At the PET-MAD-S 1.6 (machine-learned potential) level, PtAu4Ag4 intermetallic [I4/mmm] shows an enthalpy of formation of 0.0 eV/atom.
At the DFT (PBEsol) level, β-SrSi2 [I4_1/amd] shows a volume of 22 Å3/atom. Measurements on SrSi2 (I41/amd) find a volume of 22.63 Å³/atom (diffraction).
According to DFT (PBEsol), Co5Ni intermetallic [Cmmm] has a N(E) within ~0.2 eV of EF of 1.108 states/eV per atom, a spin polarization around the Fermi energy of -72.85 %, a modulus of rigidity (Hill average) of 115.7 GPa, a Young's modulus (Voigt–Reuss–Hill average) of 299.2 GPa, a largest on-site spin moment of 1.679 μ_B and a Poisson's ratio (Voigt–Reuss–Hill average) of 0.293.
According to HSE06 hybrid DFT, Hf2Fe2RhPdAl2 [P-4m2] (remark: doubtful: it includes the strain energy of another functional's geometry) has an enthalpy of formation of -0.6 eV/atom.
According to r2SCANh, terbium gallium garnet (Tb3Ga5O12) has a net magnetization of 0.9 μB/atom.
At the PET-OMat-S (machine-learned potential) level, Ir4Mn intermetallic [C2/m] (at 8 GPa) shows a volume of 14 Å3/atom.
At the HSE06 hybrid DFT level, copper telluride (CuTe5) [Cmmm] shows a calculated band gap of 0.0 eV.
According to DFT (PBEsol), Rh5Ni intermetallic [Cmmm] (at the lattice parameters of Rh5Pt) has a longitudinal wave velocity of the polycrystalline aggregate of 5.695 km/s, a shear sound speed (polycrystalline) of 3.246 km/s and a Debye temperature from elastic wave velocities of 448.3 K.
According to HSE06 hybrid DFT, barium tin oxide (BaSnO3) [R-3m] has a bulk modulus K of 104 GPa. When BaSnO3 (Pm-3m) is measured, the bulk modulus is 145.8 GPa (polycrystal, 95% dense, ultrasonic pulse-echo).
According to HSE06 hybrid DFT, molybdenum nitride (MoN) [I4/mmm] (at the lattice parameters of CrN) has a calculated band gap of 0.0 eV. Measurements on unstrained MoN (P63mc) find a band gap of 0 eV (a metal, no gap).
At the HISS level, K5AgO2Se [P4/mmm] shows an elastic stiffness constant C13 of 17.17 GPa, an elastic stiffness constant C33 of 60.19 GPa, an elastic stiffness constant C44 of 8.16 GPa, a Poisson's ratio (Voigt–Reuss–Hill average) of 0.304, a longitudinal wave velocity of the polycrystalline aggregate of 3.986 km/s and a shear sound speed (polycrystalline) of 2.116 km/s.
At the DFT (PBEsol) level, Ta2Mn intermetallic [I4/mmm] shows a Debye temperature from elastic wave velocities of 346.5 K.